Calculated properties

Ag2Au3In3Pd4 (space group P-3m1), under 12 GPa | r2SCAN meta-GGA | volume: 16 Å³/atom
Hg2MgTe4Zn (space group Pmm2) | GGA-PBEsol | bulk modulus: 42 GPa
AgAuBr2 (space group P3m1), at 0.5 GPa | PBE+D3(BJ) | change in volume: -2.111 %
CuO2Sn, nanosheet, εyy = +2.4%, other strain components zero, y in-plane and ⊥ shortest lattice vector | PBE+D3(BJ) (remark: doubtful) | density of states within about 0.2 eV of the Fermi level: 0.242 states/eV per atom | energy relative to the unstrained cell: 4.719 meV/atom
HfMnV (space group Imma), uniaxial [001] strain of +2%, laterally clamped | PET-OMat-S (machine-learned potential) | energy relative to the unstrained cell: 4.230 meV/atom | uniaxial stress, positive in tension: 4.497 GPa
rock-salt NaBr (space group Fm-3m) | SevenNet-l3i5 (machine-learned potential) | energy of formation: -1.7 eV/atom; vs lab value: formation enthalpy -361 kJ/mol (compiled standard enthalpy)
Fe9Pd2Pt (space group P4/mmm), (001) biaxial strain, ε = -1% | EAM (force field) | energy relative to the unstrained cell: 0.688 meV/atom | mean in-plane stress, positive in tension: -0.949 GPa
Ga2SeTe3Tl2 (space group Fmm2) | GGA-PBEsol (remark: doubtful: the gap is so narrow that the bands may be inverted) | hole mass (harmonic mean over directions): 0.358 m_e
Co2Pd3Si10 (space group I4/mmm), (001) biaxial strain, ε = -1.6% | AM05 | density of states within about 0.4 eV of the Fermi level: 0.280 states/eV per atom
Ag2Cu3NiSn2 (space group Amm2), (001) biaxial strain, ε = +1% | GGA-PBEsol | density of states within about 0.2 eV of the Fermi level: 0.405 states/eV per atom | mean in-plane stress, positive in tension: 1.390 GPa
Zr2CN (space group P3m1) | GGA-PBEsol | density: 7.037 g/cm³ | mean distance to the nearest neighbour: 2.291 Å | lattice constant a: 3.266 Å | lattice constant c: 15.97 Å
K6NbSe8Ta (space group R3) | PET-MAD-S 1.6 (machine-learned potential) | volume: 33 Å³/atom
NiAs-type PtSn | r2SCAN meta-GGA | lattice constant a: 4.140 Å | lattice constant c: 5.480 Å | density: 12.81 g/cm³ | mean distance to the nearest neighbour: 2.748 Å; vs lab value: a = 4.1, c = 5.42 Å (NiAs type), density 13.18 g/cm³ (niggliite, nickeline group)
Al2CuIrSc4 (space group R-3m), (0001) biaxial strain, ε = +0.5% | SevenNet-0 (machine-learned potential) | volume: 18 Å³/atom
BIn3P4 (space group P-43m), under 1.5 GPa | GFN1-xTB (tight binding) | volume: 22 Å³/atom
Al2O6SrTi (space group R32), under 5 GPa | PW91 (remark: doubtful) | mean electron mass: 1.67 m_e
C2PbSi (space group P3m1), (0001) biaxial strain, ε = -1% | DFT-LDA | energy relative to the unstrained cell: 3.503 meV/atom | mean in-plane stress, positive in tension: -4.302 GPa
ε-tantalum nitride (space group P-62m) | MACE-MPA-0 (machine-learned potential) | volume: 11 Å³/atom; vs lab value: volume 11.34 Å³/atom (diffraction)
InKO6Ti2 (space group I-42m), under 4 GPa | GGA-PBE | volume: 11 Å³/atom
Nb2N (space group P-3m1) | GGA-PBEsol | calculated band gap: 0.0 eV; vs lab value: Nb2N (phase not stated): band gap 0 eV (a metal, no gap)
zirconium nitride (ZrN) (space group P6_3/mmc), -0.5% strain applied along the [0001] axis | SevenNet-0 (machine-learned potential) (remark: without LO-TO splitting) | top optical phonon: 381 cm-1
CdO2Zn (space group P3m1), +4.5% biaxial strain in (0001), no Poisson relaxation | r2SCAN meta-GGA | energy relative to the unstrained cell: 38.97 meV/atom | mean in-plane stress, positive in tension: 9.177 GPa
TiSi4C5 (space group R3m) | SevenNet-l3i5+D3(BJ) (machine-learned potential) | shear modulus (Hill average): 55.80 GPa | Young's modulus (Hill average): 151.4 GPa | elastic constant C11: 338.9 GPa | elastic constant C12: 115.1 GPa | elastic constant C13: 77.92 GPa | elastic constant C33: 369.0 GPa
NbSSe (space group P-6m2), P-6m2 order with 5% unlike pairs | r2SCAN meta-GGA (remark: doubtful: it includes the strain energy of another functional's geometry) | energy relative to the P3m1 order: 1.319 meV/atom
argutite (germanium dioxide) | GGA-PBE | hole mass (harmonic mean over directions): 1.349 m_e
Fe2PdPt (space group P4/mmm), -3% biaxial strain in (100), no Poisson relaxation | MACE-MPA-0 (machine-learned potential) | energy relative to the unstrained cell: 33.02 meV/atom | mean in-plane stress, positive in tension: -13.58 GPa
Cs2F6InRb (space group Fm-3m) | PET-OMAD-S (machine-learned potential) | volume: 21 Å³/atom
δ-AuSn (space group P63/mmc) | GGA-PBEsol | lattice constant a: 4.336 Å | lattice constant c: 5.538 Å | density: 11.63 g/cm³ | mean distance to the nearest neighbour: 2.815 Å | shortest distance from Au to its first shell of neighbours: 2.769 Å | longest distance from Au to its first shell of neighbours: 2.861 Å; vs lab value: a = 4.322, c = 5.523 Å (NiAs type, 298 K), density 11.74 g/cm³ (δ, NiAs type)
Ru9Rh (space group P-6m2), -2% biaxial strain in the (0001) plane | LAK | density of states within about 0.2 eV of the Fermi level: 0.789 states/eV per atom
BeSeTeZn (space group P3m1), (0001) biaxial strain, ε = +1.5% | r2SCAN+D3(BJ) | calculated smallest direct gap: 1.708 eV
Nb2Se5 (space group C2/m) | SevenNet-l3i5 (machine-learned potential) | volume: 35 Å³/atom
selenium (Se) (space group C2/m) | GGA-PBEsol (remark: doubtful: the k-mesh, or the interpolation on it, may be too coarse) | density of states within about 0.2 eV of the Fermi level: 0.178 states/eV per atom